Benchmark for delta-Cd(IO3)2

Volume: calculated: r2SCAN+rVV10 15.47 Å³/atom; SevenNet-0+D3(BJ) (machine-learned potential) 15.48 Å³/atom; PBE+D3(BJ) 15.77 Å³/atom; r2SCAN+D4 15.63 Å³/atom | measured: 15.86 Å³/atom (diffraction)
Highest zone-center phonon (calculated without LO-TO splitting): calculated: r2SCAN+D4 788 cm⁻¹ | measured: 813 cm⁻¹ (powder, 35 K, infrared absorbance)